Task: estimate the PET-OMAD-S (machine-learned potential) result for Ga2AlSb3 (space group I-4m2, no. 119) (remark: without LO-TO splitting).
Answer: highest zone-center phonon frequency 325 cm⁻¹

Task: estimate the DFT (PBEsol) result for osarsite (OsAsS) (remark: without LO-TO splitting).
Answer: highest zone-center phonon frequency 482 cm⁻¹

Q: What does DFT (PBEsol) give for zircon lutetium orthovanadate (remark: without LO-TO splitting)?
A: The highest zone-center phonon frequency is 905 cm⁻¹.
In the lab, it shows a highest zone-centre phonon of 899 cm⁻¹ (Raman).

Task: estimate the DFT (PBE) result for Ca2Si (space group Fm-3m) (remark: without LO-TO splitting).
Answer: highest zone-center phonon frequency 215 cm⁻¹